Q: What does r2SCAN give for tetragonal Hf4FeBi2 in I4/mcm?
A: The bulk modulus B_0 is 84 GPa.

Q: What does r2SCAN give for orthorhombic Ni4InSb in Cmcm?
A: The shear modulus of elasticity is 69 GPa and the modulus of elasticity in tension is 181 GPa.

Task: estimate the PBEsol result for rhombohedral Y5Hf3N8 in R-3m (rich: N).
Answer: surface energy γ of the lowest-energy face in its most stable termination at the nitrogen-rich limit 1.23 J m-2 and work function Φ for the most stable facet and termination at the N-rich limit 1.71 eV

Q: What does DD-RSH-CAM with spin-orbit coupling give for Ba2ZnS3 in Pnma?
A: The theoretical band-gap energy is 3.52 eV.
In experiments on it, the band gap is 3.18 eV (powder, optical absorption spectrum).

Task: estimate the the study of adsorption in HSE06 (starting from r²SCAN+rVV10's structures) result for the monoclinic HfMoSb4 (010) surface in Cm.
Answer: HSE06 adsorption energy of H -1.25 eV

Q: What does r2SCAN give for the neutral Va(Sn) defect in hexagonal LaPd6Sn4 in P-6m2 (at the Sn-rich extreme)?
A: The formation energy E_f is 1.99 eV.

Q: What does r2SCAN give for monoclinic Zn3SeS2 in Cc?
A: The r2SCAN high-frequency relative permittivity is 5.75.

Q: What does HSE06 with spin-orbit coupling where it matters, averaged at 300 K, over all directions give for CuGeAsS in Pmn21 (carriers: holes)?
A: The HSE06 mean hole effective mass m_h* is 0.42 m_0.

Q: What does r²SCAN, against HSE06's band edges give for the Ag(i) defect in monoclinic B4C in Cm?
A: The donor ionization energy is 1.06 eV, the acceptor ionisation energy (E_A − E_V) is 2.74 eV and the depth ΔE of the deepest defect level from the closer of E_c and E_v is 1.06 eV.

Task: estimate the r2SCAN result for tetragonal ThCu6Si2 in P4/mmm.
Answer: magnetization M 0.00 μ_B/atom

Q: What does r2SCAN give for cubic Cd2V2O7 in Fd-3m?
A: The magnetization M is 0.00 μ_B/atom.

Q: What does r2SCAN give for the (112) surface of CeNi2Si2 in I4/mmm?
A: The electron work function is 3.94 eV.

Task: estimate the r2SCAN result for orthorhombic SrRh2B2 in Fddd.
Answer: magnetization M 0.00 μ_B/atom

Q: What does HSE06 give for Zn4BeS5 in I-4m2?
A: The theoretical direct gap E_g^dir is 3.75 eV.

Task: estimate the r2SCAN result for monoclinic Y2ZnO4 in C2/m.
Answer: shear modulus of elasticity 59 GPa and modulus of elasticity in tension 155 GPa

Q: What does r²SCAN+rVV10 give for antiperovskite La3InN in Pm-3m?
A: The V/N is 26.8 Å^3/atom.
In the lab, La3InN (Pm-3m) shows a volume of 26.96 Å³/atom (diffraction).

Task: estimate the r²SCANh result for monoclinic Ca8Zn7BeO16 in Cm.
Answer: formation enthalpy -2.47 eV atom⁻¹

Q: What does r2SCAN give for triclinic BaSiO3 in P-1?
A: The ρ_calc is 4.37 g/cm³, the decomposition energy (negative if stable) is 28 meV per atom and the crystal binding energy relative to isolated atoms is 6.26 eV atom⁻¹.
In the lab, BaSiO3 (monoclinic) shows a density of 4.4 g/cm³.

Q: What does r2SCAN give for the (110) surface of Eu4H9 in I4/mmm?
A: The E_surf is 0.73 J m-2.

Task: estimate the r2SCAN result for the (041) surface of YNiAl2 in Cmcm (no spin).
Answer: E_surf 1.58 J m-2

Task: estimate the r2SCAN result for the O(i) defect in hexagonal MoRu3 in P-6m2.
Answer: single-atom oxygen binding energy in the host 0.73 eV, relaxation volume of one O interstitial 7.7 Å^3 and M_tot(host cell + one O atom) − M_tot(host cell) 0.00 μ_B

Q: What does r2SCAN give for the monoclinic Sr3Cu2Ga3 (001) surface in C2/m (remark: on the Sr side of (001), with the saddle 0.67 eV below the gas)?
A: The r2SCAN E_act for surface dissociation of H2O (gas-phase initial state) is 0.00 eV.

Task: estimate the a fit to the RPA's screening (on r²SCAN's bands) result for monoclinic MgCd2Te3 in Cc.
Answer: range-separation parameter 1.11 Å⁻¹

Task: estimate the r2SCAN result for the orthorhombic ZrCuGe (112) surface in Pnma.
Answer: electron work function 4.25 eV